## CuSbF2Br2 (P4mm), on the lattice of CuSbF2Cl2
PBE+D3(BJ) results
calculated electronic band gap: 0.00 eV

## Ba4GeBr4 (P-43m)
GGA-PBEsol results
VRH shear modulus G: 2.44 GPa
VRH Young's modulus: 7.06 GPa
second-order elastic constant C11: 27.77 GPa
second-order elastic constant C12: 18.62 GPa
second-order elastic constant C44: 1.56 GPa

## MgAg2 (Cmcm), at 8 GPa
EAM (force field) results
remark: without LO-TO splitting
top zone-centre optical mode: 351 cm-1

## HfZr3O8 (R-3m), at 5 GPa
MACE-MPA-0+D3(BJ) (machine-learned potential) results
mean atomic volume: 10.9 Å³ per atom

## La2FeAlO6 (R-3), -1.2% uniaxial strain along [1-100]
GGA-PBEsol results
stress along the uniaxial loading direction (positive for tension): 1.580 GPa

## MnOTe (Imm2)
GGA-PBE results
remark: doubtful: it includes the strain energy of another functional's geometry
formation energy per atom: -0.79 eV atom⁻¹

## Ba2ZrTiO6 (P4/mmm), -2.4% biaxial strain in the (001) plane
HSE06 results
calculated minimum direct band gap: 3.862 eV

## B2 CoFe (Pm-3m)
r²SCAN results
total magnetic moment per atom: 2.42 μB/atom
experiment: saturation moment per atom 2.42 μB (magnetization)

## cubic perovskite KZnF3 (Pm-3m), -2.4% uniaxial strain along [001], other dimensions held
GGA-PBE results
remark: without LO-TO splitting
top zone-centre optical mode: 440 cm-1
experiment: unstrained KZnF3 (Pm-3m): highest zone-centre phonon 408.1 cm⁻¹ (single crystal, infrared reflectivity at room temperature)

## BiSbGa2Te6 (Pm), -0.75% uniaxial strain along [010]
PBE+D3(BJ) results
d_max from Te to its first coordination shell: 3.177 Å
strain averaged over the two transverse directions: 0.250 %

## GeTiO3 (P4mm)
GLLB-SC results
remark: doubtful
CBM effective mass: 1.39 m₀

## Se (P3121)
revPBE+D3 results
m_h* (harmonic average over directions): 0.306 m₀
experiment: hole mass 1.4 m_e (trigonal, density-of-states)

## CuTaO3 (R-3c)
GGA-PBEsol results
CBM effective mass: 0.57 m₀

## CuAlS2 (I-42d), on the lattice of CuAlSe2
HSE06 results
calculated minimum direct band gap: 1.808 eV
experiment: unstrained CuAlS2 (chalcopyrite, I-42d): band gap 3.6 eV

## GaS, sheet, on the lattice of GaSe
PW91 results
remark: without LO-TO splitting
top zone-centre optical mode: 324 cm-1

## Ge2OF5 (C2/m)
SevenNet-0 (machine-learned potential) results
mean atomic volume: 12.1 Å³ per atom

## PbSi4C5 (R3m)
GGA-PBE results
remark: doubtful: the gap is so narrow that the bands may be inverted
CBM effective mass: 0.43 m₀

## cubic perovskite YAlO3
GGA-PBE results
bulk modulus B_0: 200 GPa
experiment: YAlO3 (Pnma): bulk modulus 204 GPa (room-temperature measured value quoted from Poirier)

## WMoIr2Co4 (Amm2)
PW91 results
remark: doubtful: it includes the strain energy of another functional's geometry
formation energy per atom: -0.15 eV atom⁻¹

## Ru2FeSi (Fm-3m)
r²SCAN results
mean atomic volume: 12.7 Å³ per atom

## Si2CSn (Pmm2)
PET-OMAD-S (machine-learned potential) results
remark: without LO-TO splitting
top zone-centre optical mode: 680 cm-1

## Sr3GeS (P3m1)
GGA-PBEsol results
volumetric mass density: 3.588 g/cm^3
nearest-neighbor distance averaged over all atoms: 3.018 Å
a: 4.848 Å
cell parameter along the c axis: 8.357 Å
avg. NN distance at the S site (7 neighbors): 3.382 Å

## Ga4Al4N7P (Cm)
GGA-PBEsol results
min. Ga–1NN distance: 1.952 Å
d_max from Ga to its first coordination shell: 2.186 Å

## ordered BiI0.5Br0.5 (Cm), +4.5% shear strain between [100] and [010]
PBE+D3(BJ) results
m_h* (harmonic average over directions): 0.542 m₀
strain energy: 3.711 meV per atom
stress in shear: 0.702 GPa